First-principles data

At the HSE06 level, barium monoferrite (BaFe2O4) [P6322] shows a maximum absolute local magnetic moment on Fe (atomic-sphere integration) of 3.68 μB. Measurements on BaFe2O4 (gamma, stuffed tridymite, orthorhombic Cmc2_1, Cmc21) find an ordered moment of 3.74 μB (for Fe, 300 K, neutron powder diffraction).